{"formula": "ScCu2O4", "sg": "#88", "xc": "MACE-MPA-0 (machine-learned potential)", "arithmetic mean of the Voigt and Reuss shear moduli [GPa]": 62.15, "aggregate Young's modulus Y (VRH) [GPa]": 166.0, "elastic tensor component C11 [GPa]": 256.1, "elastic tensor component C12 [GPa]": 123.1, "elastic tensor component C13 [GPa]": 108.0, "elastic tensor component C33 [GPa]": 330.6}
{"formula": "Cs2KVBr6", "sg": "#225", "xc": "PBEsol+DMFT", "long-time d-shell moment in the paramagnet (maximum over sites) [μ_B]": 2.066, "largest unscreened (instantaneous) d-shell local moment [μ_B]": 2.297}
{"formula": "hexagonal WSi2", "sg": "P6222", "case": "+2% uniaxial strain along [0001]", "xc": "DFT (PBEsol)", "median of the optical transition energies [eV]": 3.124, "elastic strain energy [meV/atom]": 5.526, "uniaxial normal stress (compression negative) [GPa]": 6.562}
{"formula": "Rb2AgCl", "sg": "#63", "xc": "SevenNet-0 (machine-learned potential)", "volume [Å³/atom]": 43.3}
{"formula": "Ti2Co2Pd2GaAl", "sg": "#115", "xc": "AM05", "total magnetic moment per atom [Bohr magnetons per atom]": 0.09}
{"formula": "Ge2STe", "sg": "#26", "xc": "r2SCAN meta-GGA", "remark": "doubtful: it relaxed to a cell whose proportions differ from the given one's by over 8%", "volume [Å³/atom]": 31.8}
{"formula": "Ba2RuCdN", "sg": "#123", "case": "at the lattice parameters of Ba2RuZnN", "xc": "SevenNet-0 (machine-learned potential)", "arithmetic mean of the Voigt and Reuss shear moduli [GPa]": 17.66, "aggregate Young's modulus Y (VRH) [GPa]": 47.55, "elastic tensor component C11 [GPa]": 66.74, "elastic tensor component C12 [GPa]": 22.49, "elastic tensor component C13 [GPa]": 35.72, "elastic tensor component C33 [GPa]": 209.7}
{"formula": "HfSn3O8", "sg": "#3", "case": "at 3 GPa", "xc": "DFT (PBEsol)", "volume [Å³/atom]": 11.8}
{"formula": "Cs2TaCl4I2", "sg": "I4/mmm", "xc": "PET-MAD-S 1.6 (machine-learned potential)", "remark": "without LO-TO splitting", "top zone-centre optical mode [cm^-1]": 317}
{"formula": "BAsH5Br", "sg": "#36", "xc": "HSE06+D3", "photon energy at which the absorption coefficient reaches 10 μm⁻¹ [eV]": 6.204, "reflectance R at λ = 589 nm [%]": 6.693, "n(589 nm)": 1.698, "k at 589 nm": 0.000, "n(193 nm)": 2.268, "k at 193 nm": 0.340}
{"formula": "RbAu2PSe4", "sg": "#23", "case": "under biaxial strain of +0.75% in the (001) plane", "xc": "rev-vdW-DF2", "electron effective mass m* [m_0]": 0.35}
{"formula": "ZnTiN2", "sg": "I41/amd", "xc": "r2SCAN meta-GGA", "volume [Å³/atom]": 9.9}
{"formula": "HfSiO4", "sg": "#216", "xc": "r2SCAN meta-GGA", "E_f [eV/atom]": -3.23, "lab value": "HfSiO4 (I41/amd): formation enthalpy = -2050 kJ/mol, or -3.542 eV/atom (powder, 298 K, drop solution calorimetry)"}
{"formula": "Hf6WSi", "sg": "#200", "xc": "r2SCAN meta-GGA", "E_f [eV/atom]": 0.00}
{"formula": "pyrite-type MnTe2", "sg": "Pa-3", "xc": "SCAN+rVV10", "volume [Å³/atom]": 27.6, "lab value": "volume = 27.89 Å³/atom (diffraction)"}
{"formula": "AgBC4N4", "sg": "#215", "case": "under biaxial strain of +1.6% in the (001) plane", "xc": "PET-OMat-S (machine-learned potential)", "elastic strain energy [meV/atom]": 0.195, "mean in-plane stress σ_∥ (positive = tensile) [GPa]": 0.147}
{"formula": "Zn2SbTi3O8", "sg": "#166", "xc": "r2SCAN meta-GGA", "crystallographic density D_x [g/cm^3]": 5.407, "average nearest-neighbor distance [Å]": 2.029, "a [Å]": 5.858, "cell length c [Å]": 16.25, "average Ti-site bond length (6 nearest neighbors) [Å]": 2.054}
{"formula": "HfPt3Si4", "sg": "Pm", "xc": "PET-OMat-S (machine-learned potential)", "bulk modulus [GPa]": 151}
{"formula": "Fe2As2O7", "sg": "#12", "xc": "PBE+U", "largest single-site spin moment (m_max) [μ_B]": 3.750}
{"formula": "C2H4N2S2", "sg": "#14", "case": "at 1 GPa", "xc": "vdW-DF2", "remark": "doubtful", "orientationally averaged effective hole mass (harmonic average) [m_0]": 2.558}
{"formula": "Hf4C3Se", "sg": "Cmmm", "xc": "DFT-LDA", "remark": "doubtful: it includes the strain energy of another functional's geometry", "E_f [eV/atom]": -0.93}
{"formula": "NbMn8Fe3", "sg": "#156", "xc": "DFT (PBEsol)", "remark": "doubtful", "transverse acoustic velocity v_T in polycrystalline form [km s⁻¹]": 3.553, "θ_D^el [K]": 527.3}
{"formula": "ZnAc2O4", "sg": "#139", "xc": "DFT (PBEsol)", "arithmetic mean of the Voigt and Reuss shear moduli [GPa]": 66.32, "aggregate Young's modulus Y (VRH) [GPa]": 173.0, "elastic tensor component C11 [GPa]": 243.5, "elastic tensor component C12 [GPa]": 91.15, "elastic tensor component C13 [GPa]": 103.6}
{"formula": "CO2", "sg": "#60", "case": "(100) in-plane biaxial strain of -2.25%, no out-of-plane cell relaxation", "xc": "PET-MAD-S 1.6+D3(BJ) (machine-learned potential)", "remark": "without LO-TO splitting", "top zone-centre optical mode [cm^-1]": 2326, "lab value": "CO2 (alpha-CO2 (cubic), Pa-3): highest zone-centre phonon = 2344 cm⁻¹ (film, 65 K, infrared transmission spectroscopy)"}